DFT results

titanium carbide (Fm3̄m), keeping the VC lattice by optB86b-vdW -> DOS near EF (about ±0.2 eV) 0.136 states/eV per atom
NbO₄V (Cmmm) by CHGNet 0.3.0 (machine-learned potential) -> V/N 12 Å³ per atom
cubic double perovskite strontium chromium rhenium oxide, under biaxial strain of -1.2% in the (110) plane by GGA-PBEsol (remark: doubtful) -> theoretical density 7.428 g/cc, average nearest-neighbor distance 2.060 Å, distance from chromium to the closest atom in its first coordination shell 1.879 Å, longest Cr–X distance (X = first-shell neighbor) 1.907 Å, out-of-plane strain ε⊥ for the (110) orientation 1.127 %
Al₃GaO₆ (R3), 12 GPa by HSEsol -> calculated smallest direct gap 7.255 eV [observed: Al3GaO6 (alloy, R-3c): band gap 7.88 eV (film, XPS energy-loss onset)]
MgO₅Zn₄ (P3m1), P3m1-type order, 10% pairs of dissimilar atoms by HSE06@PBE -> calculated band gap 2.7 eV [observed: Zn0.8Mg0.2O (alloy, wurtzite, P63mc): optical gap 3.75 eV (film, 300 K, nominal composition, Mg fraction 0.1725 by EDX, Tauc plot of absorption)]
MoS₂Se₂W (Pm) by GFN1-xTB (tight binding) -> CBM effective mass 0.97 m_0
Si₄TiZr₃ (Pm) by SevenNet-0 (machine-learned potential) -> V/N 17 Å³ per atom
Al₈BGe₅ (R3̄m) by PET-OMat-S (machine-learned potential) -> V/N 21 Å³ per atom
Al₃GaO₁₂Zn₆ (Cm), +1% axial strain in the [001] direction by PBE0 -> calculated smallest direct gap 3.910 eV
Mg2ZrO4 (Fd-3m) by GGA-PBE -> CBM effective mass 0.40 m_0
lanthanum vanadite (R3̄c) by r²SCAN -> theoretical density 6.581 g/cc, average nearest-neighbor distance 2.077 Å, lattice parameter a 5.569 Å, cell length c 13.41 Å, mean distance d_avg of the 6 nearest atoms from the V site 1.993 Å
Ag₄Fe₁₂Mg₁₂Nd (R3m) by GGA-PBE -> E_form 0.2 eV per atom